Simulation summary

1. cubic Al₃GaN₄ (P4̄3m, No. 215), O atom occupying a N lattice site (O_N), 1 in 16: DFT-PBEsol theoretical largest energy gap near the Fermi level 2.947 eV, theoretical occupied-unoccupied gap 0.000 eV [expt.: Al0.75Ga0.25N (alloy, wurtzite, P63mc): band gap = 5.25 eV (film, 300 K, deep-UV photoluminescence)]
2. wurtzite BN, C atom occupying a N lattice site (C_N), 1 in 18: PBEsol+D3(BJ) theoretical largest energy gap near the Fermi level 4.593 eV, theoretical occupied-unoccupied gap 0.000 eV [expt.: undoped BN (hexagonal, P63/mmc): band gap = 6.4 eV (approximate)]
3. WMoS3Se (P3m1), neutral Se vacancy, 24-atom cell: hybrid DFT (HSE06) theoretical largest energy gap near the Fermi level 1.054 eV, theoretical occupied-unoccupied gap 1.054 eV
4. trigonal CdSSeZn (P3m1, No. 156), Br atom occupying a Se lattice site (Br_Se), 1 in 9: DFT-PBEsol theoretical largest energy gap near the Fermi level 0.639 eV, theoretical occupied-unoccupied gap 0.000 eV [expt.: Cd0.5Zn0.5S0.5Se0.5 (wurtzite, P63mc): band gap = 2.45 eV (film, 300 K, optical transmission)]
5. Ta2O5 (Pmmn): PBE0 theoretical largest energy gap near the Fermi level 4.464 eV, theoretical occupied-unoccupied gap 4.464 eV [expt.: Ta2O5 (phase not stated): band gap = 4.0 eV (approximate)]
6. monoclinic AsGa₅P₄ (Cm, No. 8), neutral P vacancy (V_P) (site 4 of 4), 30-atom cell: DFT-PBEsol theoretical largest energy gap near the Fermi level 0.565 eV, theoretical occupied-unoccupied gap 0.000 eV [expt.: undoped AsGa5P4 (alloy, F-43m): band gap = 2.2 eV (300 K)]
7. KLiSnN2 (P-4m2), Ga substituting for Sn, 1 in 6: HSEsol theoretical largest energy gap near the Fermi level 1.067 eV, theoretical occupied-unoccupied gap 0.000 eV, net spin magnetic moment per cell 1 μB, maximum site-projected spin moment 0.163 μB
8. hexagonal MoSe₄W (P6̄m2, No. 187), neutral Mo vacancy (V_Mo), under +0.75% of biaxial strain in the (0001) plane, 24-atom cell: PBE+D3(BJ) theoretical largest energy gap near the Fermi level 0.226 eV, theoretical occupied-unoccupied gap 0.000 eV [expt.: Mo0.5W0.5Se2 (monolayer, P63/mmc): optical gap = 1.63 eV (monolayer, 12 K, photoluminescence)]